Al3NPAs (P3m1), -0.8% isotropic strain within the (0001) plane; GGA-PBEsol; strain energy per atom: 1.162 meV/atom; mean biaxial stress (tension positive): -1.266 GPa
ZrVS4, two-dimensional structure; GGA-PBE; work function: 5.77 eV
Ti4GeSi7 (C2), +1.2% shear, axes [001] and [010]; GGA-PBE; electronic density of states near the Fermi level (within about 0.4 eV): 0.369 states/eV per atom; strain energy per atom: 0.415 meV/atom; σ_shear: 0.805 GPa
Ni3Au3Sn2 (Pm); GGA-PBEsol; formation enthalpy: -0.09 eV atom⁻¹
2H-Si; GFN1-xTB (tight binding); Voigt–Reuss–Hill shear modulus: 44.82 GPa; E_Hill: 113.9 GPa; elastic stiffness constant C11: 151.0 GPa; elastic stiffness constant C12: 53.51 GPa; elastic stiffness constant C13: 41.50 GPa; vs experiment: Si (Fd-3m): shear modulus = 67 GPa (polycrystal, 298 K); Si (phase not stated): Young's modulus = 160 GPa (membrane material)
TaNb3C4 (Pmmm); MACE-MPA-0 (machine-learned potential); bulk modulus B_0: 345 GPa
CoNi4Si10 (I4/mmm), -0.5% isotropic strain within the (001) plane; GGA-PBE; strain component in the direction normal to (001): 0.775 %
In2GaAs3 (P3m1), +4.5% biaxial strain in the (0001) plane; GGA-PBEsol; lowest optical-branch frequency at the BZ center (negative for an imaginary mode): 39.11 cm^-1
Pd6Ge2Si (P-6), -1.2% isotropic strain within the (0001) plane; GGA-PBEsol; V/N: 14.5 Å³/atom
InGaAl2N4 (Pm); GGA-PBE; V/N: 12.2 Å³/atom
NaLiSO (P3m1), at 5 GPa; GGA-PBE; V/N: 14.9 Å³/atom
NbAl5 (P6_322); WC (remark: doubtful); electronic density of states near the Fermi level (within about 0.4 eV): 0.499 states/eV per atom
bcc Ta; GGA-PBE; V/N: 18.3 Å³/atom; vs experiment: volume = 18.01 Å³/atom (diffraction)
Pt5CoSi2Ge (Amm2); revPBE; electronic density of states near the Fermi level (within about 0.2 eV): 0.507 states/eV per atom; spin polarization near the Fermi level: -24.79 %
TaSi3C2Ge2 (P3m1); GFN1-xTB (tight binding); electronic density of states near the Fermi level (within about 0.2 eV): 0.547 states/eV per atom; Voigt–Reuss–Hill shear modulus: 27.31 GPa; E_Hill: 75.29 GPa; elastic stiffness constant C11: 123.9 GPa; elastic stiffness constant C12: 66.04 GPa; elastic stiffness constant C13: 100.8 GPa
pyrochlore Lu2Ti2O7 (Fd-3m), -1% isotropic strain within the (001) plane; GGA-PBEsol; V/N: 10.9 Å³/atom
Ba2BiNbO6 (P4/mmm); MACE-MPA-0 (machine-learned potential) (remark: without LO-TO splitting); highest Γ-point phonon frequency: 671 cm^-1
In2AlN2As (Pm), under biaxial strain of +1.6% in the (010) plane, other dimensions fixed; r²SCAN; calculated E_gap: 0.00 eV
tetragonal rutile SnO2; HSE; calculated E_gap: 2.83 eV; vs experiment: band gap = 3.7 eV (n-type)
MnZnS2 (Cm), -2% isotropic strain within the (010) plane; LDA; total magnetic moment per atom: 0.00 μ_B/atom
KLaHfZrO6 (I-4); r²SCAN; formation enthalpy: -3.58 eV atom⁻¹
delafossite AuAlO2 (R-3m), at 1.5 GPa; r²SCAN (remark: doubtful); electronic density of states near the Fermi level (within about 0.2 eV): 0.030 states/eV per atom
Sn4S5Se3 (Cm), -3% isotropic strain within the (100) plane; HSE06@PBE; calculated minimum vertical band gap: 0.776 eV; vs experiment: unstrained SnS1.25Se0.75 (alloy, P-3m1): optical gap = 1.71 eV (300 K, piezoreflectance)
BaCaTi2O6 (Pm); rigid-ion Morse (force field) (remark: doubtful); V/N: 12.1 Å³/atom